Compound & Space group & Functional & Volume per atom [Å^3/atom] & measured \\
\hline
rhombohedral Cu1 O2 Tl1 & R-3m, No. 166 & r²SCAN+U & 15 & - \\
orthorhombic Ga1 Ge1 Ni2 & Pmm2, No. 25 & r²SCAN & 14 & - \\
MnP-type platinum monogermanide & Pnma, No. 62 & r²SCAN & 16 & volume 16.14 Å³/atom (diffraction) \\
orthorhombic Lu2 S5 Sc4 Si1 & Cmcm, No. 63 & r²SCAN & 19 & - \\
tetragonal B1 Ir1 Na1 & P4/nmm, No. 129 & r²SCAN & 15 & - \\
monoclinic Cs1 Ni1 O2 & C2/m, No. 12 & r²SCAN+U & 22 & - \\
B2 cobalt aluminide & Pm-3m, No. 221 & r²SCAN & 11 & - \\
HgSe & Pnma & HSE06+D3 & 26 & HgSe (F-43m): volume 27.98 Å³/atom (diffraction) \\